orthorhombic KTlInTaSe$_4$ (I222) was studied in LDA, where its formation energy per atom equals -0.73 eV per atom.
L12 MnNi$_3$ (Pm-3m) (-1% [001] uniaxial strain) was studied in HISS (remark: doubtful: the run may have ended in a false, metastable or unconverged electronic or spin state; without LO-TO splitting), where its highest-frequency Γ mode without LO–TO splitting equals 298 cm^-1.
Within optPBE-vdW, trigonal CaAl$_2$C$_2$ (P-3m1) (at p = 4 GPa) is found to have a calculated E$_g$^dir of 1.978 eV.
Measurements on Mg2Pt (I4/mcm) find a formation enthalpy of -195.6 kJ/mol (powder, 298 K, solution calorimetry in tin). Within SevenNet-l3i5 (machine-learned potential), Mg2Pt (I4/mcm) is found to have a formation energy per atom of -0.69 eV per atom.
Experimentally, TiO2 (P42/mnm) has a highest zone-centre phonon of 828 cm⁻¹ (300 K, polarised Raman). Within r²SCAN, rutile TiO2 (P42/mnm) (remark: without LO-TO splitting) is found to have a highest-frequency Γ mode without LO–TO splitting of 812 cm^-1.
CuAl2-type FeGe$_2$ (-0.8% [001] uniaxial strain) was studied in PBEsol, where its mean atomic volume equals 13.7 Å3/atom.
monoclinic Mg$_4$TaNbN$_6$ (Cm) was studied in r²SCAN, where its total (electronic + ionic) dielectric constant equals 9.8.
Within PBEsol, rhombohedral In$_3$Al$_2$PSb$_4$ (R3m) is found to have a minimum optical phonon frequency ω$_{min}$ at the Γ point (imaginary modes negative) of 26.65 cm^-1.